First-principles data

Formula	System	Functional	V/N [Å3/atom]	measured
2H-ZnSe	+1% uniaxial strain along [11-20]	PBEsol+U	23	unstrained ZnSe (P63mc): volume = 22.39 Å³/atom (diffraction)